SiSn (#166), (0001)-oriented surface, 13.7 Å layer with hydrogen surface passivation; HSE06@PBE; electron affinity χ 3.6 eV
Bi5SbTe3Se6, ultrathin sheet; r2SCAN (remark: doubtful); electron affinity χ 4.7 eV
HfSSe (#10), ultrathin sheet, 3 layers thick; PBE0@PBE; electron affinity χ 4.6 eV
SnGe (#216), (110)-oriented surface, 6.5 Å layer with hydrogen surface passivation; r2SCAN; electron affinity χ 3.5 eV
Cd4SSeTe2 (#160), (11-20)-oriented surface, 4.4 Å slab; r2SCAN; electron affinity χ 3.5 eV
ferroelectric orthorhombic hafnium oxide, (100)-oriented surface, 7.9 Å slab; LDA; electron affinity χ 3.4 eV; vs measured: HfO2 (phase not stated): electron affinity = 2.5 eV
P-copper tungsten sulfide, ultrathin sheet, 1-layer; vdW-DF-cx; electron affinity χ 4.1 eV
3R-molybdenum ditelluride, ultrathin sheet, 3 layers thick; HSE06@PBE (remark: doubtful); electron affinity χ 3.6 eV; vs measured: MoTe2 (P63/mmc): electron affinity = 4.14 eV (film, 5.6 nm, UPS valence edge combined with the Tauc gap)
In2PBr (Pmn21), (100) surface, 8.3 Å film; HSE06@PBE; electron affinity χ 4.2 eV
layered alpha-lithium aluminate, (11-20)-oriented surface, 8.5 Å slab; revPBE; electron affinity χ 2.1 eV
Si3Ge2Sn (P3m1), (11-20) surface, 6.0 Å film, hydrogen-capped; PBEsol; electron affinity χ 3.3 eV
Zn3SeTe2 (#156), (11-20)-oriented surface, 6.3 Å slab; PBEsol; electron affinity χ 3.8 eV